PbTe (lead telluride) (space group Cmcm) / MACE-MPA-0 (machine-learned potential) / energy relative to the rocksalt structure: 30.60 meV/atom
CoNiSbI (space group P3m1) / rSCAN / net moment: 0.6 μB/atom
ilmenite CoSnO3 (space group R-3), on the lattice of MnSnO3 / PBE / largest spin moment on one atom: 2.589 μB
Sr2FeTaO6 (space group P4/mmm) / WC / energy of formation: -2.9 eV/atom
O6 Sn1 Sr1 Ti2 (space group Amm2) / HSE06 / calculated band gap: 2.7 eV
K2NiF4-type Sr2ZrO4, +0.8% equibiaxial strain in (001) / PBE / hole mass (harmonic mean over directions): 1.543 m_e / energy relative to the unstrained cell: 1.353 meV/atom / mean in-plane stress, positive in tension: 1.827 GPa
C1 Fe3 Sc1 (space group Pm-3m), lattice fixed to that of Fe3AlC / MACE-MPA-0 (machine-learned potential) / shear modulus (Hill average): 74.77 GPa / Young's modulus (Hill average): 202.3 GPa / elastic constant C11: 393.6 GPa / elastic constant C12: 148.0 GPa / elastic constant C44: 53.00 GPa / Poisson's ratio (Hill average): 0.353
Sr2ZnS3 (space group Pnma), -2.4% biaxial strain in the (001) plane / PBE / calculated smallest direct gap: 2.474 eV
Ga1 Ge2 Sb1 Te5 (space group P3m1) / r²SCAN+rVV10 / energy of formation: -0.1 eV/atom
ZnAl2SnN4 (space group Pm) / PBEsol / mean electron mass: 0.17 m_e
wurtzite ZnSe (space group P63mc) / LDA / volume: 21 Å³/atom; vs measured: volume 22.39 Å³/atom (diffraction)
WTe2 (tungsten ditelluride), 2D sheet, in-plane εxx = εyy = -1% / HSEsol (remark: doubtful: the step to a band edge, which was taken from another method's bands, may not hold here) / electron affinity: 3.4 eV